HgI (F-43m, cubic) by LDA (remark: doubtful: it includes the strain energy of another functional's geometry) -> energy relative to the I4/mmm structure 354.4 meV/atom
Cd2SnSe2Te (P3m1) by PBE -> density of states within about 0.2 eV of the Fermi level 0.132 states/eV per atom
RuSi2 (Fm-3m, cubic) by PBEsol -> density of states within about 0.2 eV of the Fermi level 0.740 states/eV per atom
Cd6S2Se3Te (P3m1, trigonal) by PBE0+D3(BJ) -> theoretical smallest direct gap 1.476 eV
CuNdLaO4 (I4mm, tetragonal) by PBEsol (remark: doubtful: the run may have ended in a false, metastable or unconverged electronic or spin state) -> formation energy -2.69 eV per atom
ZrRbCsF6 (P-3m1, trigonal) by HSE06@PBE -> theoretical smallest direct gap 9.553 eV
CrNbN2 (P3m1, trigonal) by LDA (remark: doubtful: it includes the strain energy of another functional's geometry) -> formation energy -0.84 eV per atom
GeSi9 (I-4m2, tetragonal) by vdW-DF-cx -> hole mass (harmonic mean over directions) 0.208 m_e
SnZrSSe3 (P3m1, trigonal), (0001)-plane biaxial strain: +2% by HSE06 -> theoretical band gap 0.97 eV
RuVO3 (R32, rhombohedral) by RPBE -> net magnetic moment 0.20 μB per atom
SnSSe (Cm, monoclinic), (001)-plane biaxial strain: -1.6% by PET-OMat-S+D3(BJ) (machine-learned potential) -> volume 23.8 Å³ per atom
LiBO2 (I-42d, tetragonal) by HSE06@PBE -> theoretical band gap 9.20 eV [measured: LiBO2 (P21/c): optical gap 7.56 eV (vacuum-UV transmission cutoff)]
SiO2 (P6322, hexagonal), at 6 GPa by MACE-MPA-0 (machine-learned potential) -> volume 14.3 Å³ per atom [measured: SiO2 (P3121) at ambient pressure: volume 12.58 Å³/atom (diffraction)]
CrNaSe2 (R-3m, rhombohedral) by PBE -> volume 21.1 Å³ per atom [measured: volume 20.34 Å³/atom (4 K, diffraction)]
VTiO4 (P-421m, tetragonal), (001)-plane biaxial strain: +1% by LAK -> density of states within about 0.4 eV of the Fermi level 0.365 states/eV per atom, spin polarisation near the Fermi level 99.84 %, largest spin moment on one atom 1.034 μB
ZnHg2Te3 (I-4m2, tetragonal) by PBE -> bulk modulus 38 GPa
InAlN2 (P3m1), on the lattice of ScAlN2 by GW (G0W0@PBE) -> theoretical band gap 1.63 eV [measured: Al0.5In0.5N (alloy, wurtzite, P63mc): optical gap 2.56 eV (film, sputtered on sapphire, degenerate n-type 10^20-10^21 cm-3, Burstein-Moss shifted)]
Ti3Ta2CN4 (Cm, monoclinic) by PET-MAD-S 1.6 (machine-learned potential) -> lowest optical phonon at the zone centre (negative if imaginary) 130.3 cm⁻¹
wurtzite GaSb, (0001)-plane biaxial strain: -1% by PBEsol -> strain normal to the (0001) plane 0.363 %
Ti3ZrN4 (Imma, orthorhombic) by PBEsol -> density 6.017 g/cm³, mean distance to the nearest neighbour 2.102 Å, lattice constant a 4.319 Å, lattice constant b 4.321 Å, lattice constant c 17.21 Å
ZrTiNi2Si4 (Pm), +1.5% biaxial strain in the (010) plane by LDA -> lattice constant a 5.128 Å, lattice constant b 3.735 Å, lattice constant c 5.606 Å, density 5.705 g/cm³, mean distance to the nearest neighbour 2.404 Å, shortest distance from Ni to its first shell of neighbours 2.317 Å
Al2InScO6 (R3, rhombohedral) by PBEsol -> lowest optical phonon at the zone centre (negative if imaginary) 169.5 cm⁻¹
TaSe2, sheet, +1.5% uniaxial strain along a shortest lattice vector, other dimensions held by r2SCAN -> lowest optical phonon at the zone centre (negative if imaginary) 133.2 cm⁻¹
tetragonal LaOCl (P4/nmm, tetragonal), (001)-plane biaxial strain: +1.5% by AM05 -> volume 19.4 Å³ per atom [measured: unstrained LaOCl (P4/nmm): volume 19.47 Å³/atom (293 K, diffraction)]
Tl2NiBa2O6 (Aea2, orthorhombic) by r2SCAN -> net magnetic moment 0.00 μB per atom
delta-MgB2H8 by r2SCAN -> mean electron effective mass 0.60 electron masses
Ni6SbS2 (I4mm) by PBE -> formation energy -0.19 eV per atom
TlSe-type InGaSe2 (I4/mcm), -4.5% biaxial strain in the (100) plane by r2SCAN -> lattice constant c 6.046 Å, density 5.744 g/cm³, mean distance to the nearest neighbour 2.566 Å, shortest distance from Se to its first shell of neighbours 2.414 Å, longest distance from Se to its first shell of neighbours 2.414 Å, strain normal to the (100) plane 4.065 % [measured: unstrained InGaSe2 (I4/mcm): a = 8.051, c = 6.317 Å (X-ray diffraction)]
AlMnBa2O5 (Imma, orthorhombic) by PBE+U -> largest spin moment on one atom 4.030 μB
2H-WSSe (P63mc) by PBE0@PBE -> theoretical band gap 1.89 eV [measured: WSSe (P3m1): optical gap 1.9 eV (film, 1 layer, 0 K, photoluminescence)]
YMn3Ta3Ge6 (P6mm) by r2SCAN -> density of states within about 0.4 eV of the Fermi level 0.522 states/eV per atom, spin polarisation near the Fermi level -26.77 %, largest spin moment on one atom 3.485 μB
MoHfLi2O6 (R3, rhombohedral) by AM05 -> theoretical band gap 3.06 eV